1. Ta-W-Mo compound TaW₂Mo (#71), at 16 GPa: EAM (force field) average volume per atom 15.4 Å3/atom
2. ordered InSe₀.₇₅S₀.₂₅ (#160), +2% biaxial strain in the (0001) plane: HSE06+D3(BJ) average volume per atom 28.1 Å3/atom
3. Fe3N (P6322): r2SCAN+rVV10 average volume per atom 10.0 Å3/atom [observed: volume 10.58 Å³/atom (diffraction)]
4. Y-Zn-In compound Y₂ZnIn (#123), -1.2% uniaxial strain along [001]: MACE-MPA-0 (machine-learned potential) average volume per atom 24.8 Å3/atom
5. BaMg4O5 (C2/m): PET-OMAD-S (machine-learned potential) average volume per atom 12.2 Å3/atom
6. MgCd₂SSe₂ (#156): PET-MAD-S 1.6 (machine-learned potential) average volume per atom 21.2 Å3/atom
7. In2GaAl3P6 (P3m1): PET-OMat-S (machine-learned potential) average volume per atom 22.6 Å3/atom
8. sodium lithium strontium phosphide (Na₂Li₂SrP₂) (#166): DFT-r2SCAN average volume per atom 20.8 Å3/atom
9. La₂SeSHF (#156), 1 + 1 superlattice: DFT-PBEsol average volume per atom 18.9 Å3/atom
10. K4NiSb2S8 (P-1): DFT-HSE06 average volume per atom 29.8 Å3/atom
11. Ta-V-Co-Mo compound Ta₂VCo₂Mo (#12): optPBE-vdW average volume per atom 14.4 Å3/atom
12. Y-Cu-In compound YCuIn₃ (#42): DFT-r2SCAN average volume per atom 22.6 Å3/atom
13. Zr₆CO₂ (#162): DFT-PBEsol average volume per atom 15.8 Å3/atom
14. Mg-La-Zn compound Mg₂LaZn₂ (#139): SevenNet-l3i5 (machine-learned potential) average volume per atom 22.9 Å3/atom
15. 2H-SnS2 (P-3m1), +0.8% biaxial strain in the (10-10) plane: BEEF-vdW average volume per atom 25.9 Å3/atom
16. Ir-Co-Ga compound Ir₂CoGa (#123): DFT-PBEsol (remark: not the ground state) average volume per atom 13.0 Å3/atom
17. Ca-Ag-Ga compound CaAg₂Ga₃ (#191): r2SCAN+SOC average volume per atom 19.1 Å3/atom
18. ordered GaTe₀.₅S₀.₅ (#160): DFT (LDA) average volume per atom 20.9 Å3/atom
19. cadmium selenide (#160), -3% uniaxial strain along [1-100]: DFT-PBEsol average volume per atom 27.9 Å3/atom [observed: unstrained CdSe (P63mc): volume 28.05 Å³/atom (diffraction)]
20. Y2Sc2Se3S (Pm): DFT-r2SCAN average volume per atom 21.6 Å3/atom
21. CaHfO3 (Cmcm): DFT-r2SCAN average volume per atom 12.4 Å3/atom
22. ordered In₀.₂Al₀.₈P₀.₂Sb₀.₈ (#82): DFT-r2SCAN average volume per atom 28.3 Å3/atom
23. LaPdGeC (P4/nmm): MACE-MPA-0 (machine-learned potential) average volume per atom 18.5 Å3/atom
24. gallium phosphide (#187): DFT-PBEsol average volume per atom 17.0 Å3/atom [observed: GaP (F-43m): volume 20.24 Å³/atom (diffraction)]
25. NiSn (P63/mmc): DFT (LDA) average volume per atom 16.3 Å3/atom [observed: volume 18.18 Å³/atom (diffraction)]
26. Nb-Pd compound NbPd₄ (#87): DFT-PBEsol average volume per atom 14.9 Å3/atom
27. indium aluminum nitride (InAl₂N₃) (#156), -1% uniaxial strain along [0001]: PET-OMat-S (machine-learned potential) average volume per atom 12.3 Å3/atom
28. Sc-Rh-Zn compound Sc₂Rh₂Zn (#71): MACE-MPA-0 (machine-learned potential) average volume per atom 17.8 Å3/atom
29. Nb-Mo-Pt compound NbMo₅Pt₂ (#115): DFT-r2SCAN average volume per atom 15.8 Å3/atom
30. RbScZnBrCl5 (P1): DFT-HSE06 average volume per atom 30.7 Å3/atom
31. rhombohedral Ca3SiO5 (R3m), +0.5% uniaxial strain along [0001]: PET-MAD-S 1.6+D3(BJ) (machine-learned potential) average volume per atom 13.5 Å3/atom [observed: unstrained Ca3SiO5 (R3m): volume 13.10 Å³/atom (diffraction)]
32. barium strontium gold arsenide (BaSrAuAs) (#216): PBEsol+D3(BJ) average volume per atom 27.3 Å3/atom